First-principles data

| Formula | Space group | System | experimental value | Theory | Remark | Result |
|---|---|---|---|---|---|---|
| Rh5Ni4 | No. 139 | (101) facet, 13.2-Å-thick slab | - | HSE06 | - | magnetic moment 1.09 μB per atom |
| Co2Cu4AgAl | Pmm2 | - | - | r2SCAN | doubtful | spin polarisation near the Fermi level -25.82 % |
| WRh2 | No. 141 | (001) facet, 5.7-Å-thick slab | - | r2SCAN+SOC | - | surface energy 3.50 J/m² |
| LiYW2O8 | No. 13 | neutral W-on-Y antisite, 48 atoms/cell | - | optB86b-vdW | - | computed widest gap near the Fermi level 2.438 eV; computed gap between filled and empty levels 0.474 eV |
| YCu6Ga6 | No. 12 | neutral Ga-site vacancy (site 2 of 3), relative to the pure elements, supercell of 26 atoms | - | r2SCAN+SOC | doubtful: it includes the strain energy of another functional's geometry | formation energy 1.44 eV |
| CsB3H8 | No. 63 | neutral H-site vacancy (site 2 of 3), 72 atoms/cell | - | r2SCAN+rVV10 | - | computed widest gap near the Fermi level 2.526 eV; computed gap between filled and empty levels 1.818 eV |
| Au8CuIn2 | No. 71 | (001) facet, 5.9-Å-thick slab | - | HSE06 | doubtful | work function 4.63 eV |
| GaS | R-3m | Ti substituting for Ga, 7.14% Ti | GaS (3-layer polytype, R-3m): band gap = 2.55 eV (film, room-temperature photoluminescence) | HSE06+D3(BJ) | doubtful | computed widest gap near the Fermi level 1.899 eV |
| Ti2NbCo6Pt3 | No. 6 | Ni-on-Pt substitution (next to 8 Co, 2 Nb and 2 Ti), 1 in every 6 substituted | - | MACE-MPA-0 (machine-learned potential) | - | substitution energy 0.71 eV |
| La2O3 | No. 148 | Y-on-La substitution (site 2 of 3), 1 in every 12 substituted | undoped La2O3 (P-3m1): band gap = 6.0 eV | HSE06 | - | computed widest gap near the Fermi level 4.949 eV; computed gap between filled and empty levels 4.949 eV |
| HfPd4Al3 | No. 166 | (11-20) facet, 11.0-Å-thick slab | - | vdW-DF2 | - | work function 4.66 eV |
| VPdTe4 | No. 8 | atomically thin sheet, layer count 1 | - | PBEsol | doubtful | work function 4.58 eV |
| TiMo5PtAl | No. 25 | neutral Pt-on-Ti antisite, relative to the pure elements, supercell of 32 atoms | - | r2SCAN+D3(BJ)-ATM | - | formation energy 0.26 eV |
| W3P2N | No. 190 | - | - | r2SCAN | - | computed band gap 0.00 eV |
| FeNbGe2 | No. 129 | (100) facet, 7.2-Å-thick slab | - | r2SCAN | - | magnetic moment 0.66 μB per atom |
| alpha-TiCr2 | - | Co-on-Cr substitution, with 25% cobalt | - | r2SCAN | - | density of states within about 0.4 eV of the Fermi level 1.076 states/eV per atom |
| La7Pt28Al19Sn2 | No. 1 | dopants on nearby sites | - | PET-OMat-S (machine-learned potential) | - | interaction energy of the pair (negative for attraction) -1.286 eV |
| Ba3In2Bi4 | C2/m | - | - | r2SCAN | - | density of states within about 0.4 eV of the Fermi level 0.229 states/eV per atom |
| Al7As5Sb2 | R3m | neutral As vacancy (site 3 of 5), 42-atom cell, from the pure elements | - | HSE06 | doubtful: it includes the strain energy of another functional's geometry | formation energy 4.71 eV |
| B1 PbSe | - | Y-on-Pb substitution, 1 in every 16 substituted | undoped PbSe (Fm-3m): band gap = 0.27 eV (powder, diffuse reflectance) | optB88-vdW | - | computed widest gap near the Fermi level 0.545 eV; computed gap between filled and empty levels 0.000 eV |
| Fe5C2 | C2/c | (001) surface, 12.2 Å film | - | HSE06 | - | magnetic moment 1.76 μB per atom |
| ZrSe2Br2 | No. 2 | atomically thin sheet, 2 layers thick | - | SCAN+rVV10 | - | ionization energy 6.07 eV |
| TiBi4 | No. 124 | - | - | vdW-DF3-opt1 | - | computed band gap 0.00 eV |
| Pb2HgO2Cl2 | No. 12 | - | - | MACE-MPA-0 (machine-learned potential) | - | shear modulus (Hill average) 9.54 GPa; Young's modulus (Hill average) 26.20 GPa; Poisson's ratio (Hill average) 0.373; longitudinal speed of sound in a polycrystal 2.516 km/s; transverse speed of sound in a polycrystal 1.133 km/s; elastic Debye temperature 133.9 K |
| KNa2YI6 | No. 146 | neutral I-site vacancy (site 1 of 2), 30 atoms/cell | - | RS-DDH | - | computed widest gap near the Fermi level 3.674 eV; computed gap between filled and empty levels 0.732 eV; net spin moment of the cell 1 μB; largest spin moment on one atom 0.350 μB |
| V2FeNiSn2 | I-42d | - | - | r2SCAN | - | hole mass (harmonic mean over directions) 1.255 m_e; shear modulus (Hill average) 59.78 GPa; Young's modulus (Hill average) 159.2 GPa; elastic constant C11 269.4 GPa; elastic constant C12 100.8 GPa |
| Zr5In | No. 65 | (010) facet, 20.4-Å-thick slab | - | r2SCAN+D3(BJ) | - | work function 3.86 eV |
| NbCo9Al2 | No. 123 | neutral Nb-on-Al antisite, 48 atoms/cell | - | r2SCAN | - | density of states within about 0.4 eV of the Fermi level 0.800 states/eV per atom; spin polarisation near the Fermi level -69.88 %; net spin moment of the cell 38.21 μB; largest spin moment on one atom 1.602 μB |
| In3Te | No. 123 | (110) facet, 5.6-Å-thick slab | - | r2SCAN | - | mean distance to the nearest neighbour 3.252 Å; distance between the film's outermost nuclei 3.386 Å; shortest distance between two atoms 3.245 Å |
| TiIrGe | Pnma | (001) surface, 11.0 Å film | bulk TiIrGe (Pnma): band gap = 0 eV (a metal, no gap) | r2SCAN | - | computed band gap 0.00 eV |
| LiNbO3-type LiUO3 | - | (11-20) facet, 8.1-Å-thick slab | - | PBEsol | - | largest spin moment on one atom 0.869 μB |
| K4Zr5O12 | No. 164 | Cs-on-K substitution (site 2 of 2), 1 in every 8 substituted | - | r2SCAN | - | computed widest gap near the Fermi level 3.701 eV; computed gap between filled and empty levels 3.701 eV |